Simulation summary

formula  space group  case  theory  remark  result  observed
Hf3Sn  Pm-3m  -  LDA  -  D(E) averaged from about 0.2 eV below to about 0.2 eV above E_F 0.983 states/eV per atom; average Fermi velocity 3.046 10⁵ m/s  -
SnCd3SeTe3  Amm2  sheared by +3% between the [100] and [010] axes  PBEsol  -  calculated band gap 0.00 eV  -
C20H20AsF6O4S12  P-1  1 GPa  PBEsol+D3  -  D(E) averaged from about 0.4 eV below to about 0.4 eV above E_F 0.071 states/eV per atom  -
BaSrZr2O6  Imm2  -  r2SCAN  -  maximum first-shell O–neighbour separation r_max 2.111 angstrom  -
C28H22O2S4  P21/c  1 GPa  rVV10  -  lowest q = 0 optical phonon frequency ν_opt (minus sign if imaginary) 17.05 cm-1  -
C6H2Cl2O4  P21/c  at 3 GPa  r2SCAN+D3(BJ)  -  cell length a 7.349 angstrom; cell parameter along the b axis 5.397 angstrom; c-axis length 9.120 angstrom; ρ_calc 2.309 g cm⁻³; mean nearest-neighbour distance 1.259 angstrom; distance from hydrogen to the closest atom in its first coordination shell 0.997 angstrom  C6H2Cl2O4 (P21/c): a = 7.534 Å (single crystal, 100 K, single-crystal X-ray diffraction, on the paper's own axes)
Cs2RhF6  P-3m1  -  HSE06  -  calculated band gap 2.33 eV  -
Sn2Ge3O8  C2/m  on the lattice of Zn2Ge3O8  DD-RSH-CAM  -  calculated band gap 2.96 eV  -
CoPt2Ni8  C2/m  ε_biax = +0.5% in the (010) plane  PBEsol  -  maximum first-shell Co–neighbour separation r_max 2.502 angstrom; (010) out-of-plane strain -0.619 %  -
SrSi4O9  C2  -  PBEsol  -  G_Hill 76.68 GPa; aggregate Young's modulus Y (VRH) 196.4 GPa; isotropic Poisson ratio (VRH) 0.280; polycrystalline P-wave velocity 8.206 km/s; speed of sound (shear waves, polycrystal) 4.533 km/s  -
SnPt2O6  C2/m  -  SevenNet-l3i5+D3(BJ) (machine-learned potential)  -  G_Hill 34.95 GPa; aggregate Young's modulus Y (VRH) 89.30 GPa; isotropic Poisson ratio (VRH) 0.277  -
VWS4  C2/m  -  rVV10  -  D(E) averaged from about 0.4 eV below to about 0.4 eV above E_F 0.526 states/eV per atom  -
SrTaBr7  P21/m  -  PBEsol  doubtful  conduction-band effective mass 2.73 m₀  -
In5GaS8  I-4  -  HSE06  doubtful: it includes the strain energy of another functional's geometry  ΔH_f -0.54 eV atom⁻¹  -
SiCoGe  Pnma  uniaxial strain ∥ [010]: -1%  PET-OMat-S (machine-learned potential)  -  cell volume per atom 14.4 A^3/atom  -
C51H33Cl3O4S4  P1  2 GPa  HSE06+D3(BJ)  doubtful: the cell isn't fully relaxed  calculated band gap 3.36 eV  -
Ti4S6SeTe  P3m1  -  rev-vdW-DF2  -  cell volume per atom 20.1 A^3/atom  -
Nb8Ag  I4/mmm  -  vdW-DF2  -  calculated band gap 0.00 eV  -
InAl3S4  P63mc  -  rev-vdW-DF2  -  cell volume per atom 22.8 A^3/atom  -
AlSCl  R3m  -  HSE06+BSE  -  median optical transition energy 7.730 eV  -
CaGeAs2  I-42d  -  HSE06  -  calculated band gap 0.85 eV  -
SrCuAsF  P4/nmm  -  PBEsol  -  calculated band gap 0.00 eV  -
Al8PAs5Sb2  R3m  ε_biax = +1% in the (11-20) plane  PBEsol  -  calculated band gap 0.29 eV  -
alpha-GeSe  Pnma  +1.5% biaxial strain in the (001) plane  HSE06  -  calculated band gap 1.35 eV  unstrained GeSe (orthorhombic, Pnma): band gap = 1.16 eV
Ti2WMoCo8  P3m1  -  PBEsol+DMFT  -  max. long-lived d moment (PM state) 0.410 Bohr magnetons; largest instantaneous d-shell moment m_inst 1.792 Bohr magnetons; QP mass enhancement 1.508  -
Si20H46N2O2Zn2  P-1  -  rVV10  -  hole conductivity effective mass (directional harmonic mean) 1.578 m₀; G_Hill 3.89 GPa; aggregate Young's modulus Y (VRH) 9.89 GPa; isotropic Poisson ratio (VRH) 0.273  -
Ti2Al3Co3  R-3m  with the lattice vectors of Ti2Al3Pt3  AM05  -  calculated band gap 0.00 eV  -
TiFeN  P4/nmm  -  AM05  -  D(E) averaged from about 0.2 eV below to about 0.2 eV above E_F 0.585 states/eV per atom; spin polarization around the Fermi energy -12.87 %; largest atomic spin magnetic moment 2.335 Bohr magnetons  -
NaHg2GaS4  I-42m  -  revTPSS  -  cell volume per atom 24.9 A^3/atom  -
MgZn3Se2Te2  Cmm2  -  PBEsol  -  ΔH_f -0.62 eV atom⁻¹  -
La8AsP3Sb4  I4/mmm  -  PBEsol  -  lowest q = 0 optical phonon frequency ν_opt (minus sign if imaginary) 55.41 cm-1  -
RbK2Cu3As2  R-3m  -  PBEsol  -  C13 19.29 GPa; C33 49.34 GPa; C44 18.38 GPa; isotropic Poisson ratio (VRH) 0.274; polycrystalline P-wave velocity 3.285 km/s; speed of sound (shear waves, polycrystal) 1.832 km/s  -